According to r²SCAN+rVV10, TiHf₃S₈ (P3̄m1, No. 164) has a volume of 22 Å³/atom.
According to DFT (PBEsol), ZrTaNb2N4 (P-6m2) (-1.5% uniaxial strain along [0001]) has a volume of 11 Å³/atom.
At the r2SCAN meta-GGA level, Ge₃Si (P3m1, No. 156) shows a volume of 22 Å³/atom.
According to rev-vdW-DF2, graphite (C) (P6₃/mmc, No. 194) (-1% biaxial strain in the (0001) plane) has a volume of 9 Å³/atom. In the lab, unstrained C (P63/mmc) shows a volume of 8.82 Å³/atom (diffraction).
According to SevenNet-0 (machine-learned potential), HfAl₂CaO₆ (Imm2, No. 44) has a volume of 10 Å³/atom.
According to SevenNet-l3i5 (machine-learned potential), Al₂Co₃Rh₃ (P6̄m2, No. 187) has a volume of 13 Å³/atom.
According to r2SCAN meta-GGA, SnSi₂ (Fm3̄m, No. 225) has a volume of 23 Å³/atom.
At the SevenNet-l3i5 (machine-learned potential) level, spinel Sn3N4 (Fd-3m) shows a volume of 14 Å³/atom.
According to r2SCAN meta-GGA, Zn₃MgO₄ (Cm, No. 8) has a volume of 12 Å³/atom.
At the MACE-MPA-0 (machine-learned potential) level, Cu₂SrO₂ (I4₁/amd, No. 141) (+0.8% biaxial strain in the (001) plane) shows a volume of 15 Å³/atom.
According to EAM (force field), Ni3Fe (I4/mmm) has a volume of 10 Å³/atom. In experiments on Ni3Fe (Pm-3m), the volume is 11.14 Å³/atom (diffraction).
According to GFN1-xTB (tight binding), beta-AgI (P63mc) has a volume of 36 Å³/atom. As measured, it has a volume of 34.03 Å³/atom (diffraction).
At the MACE-MPA-0+D3(BJ) (machine-learned potential) level, Zn₂SSe (P3m1, No. 156) (at 3 GPa) shows a volume of 20 Å³/atom.
According to PET-MAD-S 1.6 (machine-learned potential), ReW (P3m1, No. 156) (at 16 GPa) has a volume of 15 Å³/atom.
At the rev-vdW-DF2 level, ReSnS₃Se (P3m1, No. 156) shows a volume of 21 Å³/atom.
At the PBE+D3(BJ) level, anti-Ruddlesden-Popper Ca4Sb2O (I4/mmm) (+1.6% biaxial strain in the (001) plane) shows a volume of 26 Å³/atom. In the lab, unstrained Ca4Sb2O (I4/mmm) shows a volume of 25.53 Å³/atom (diffraction).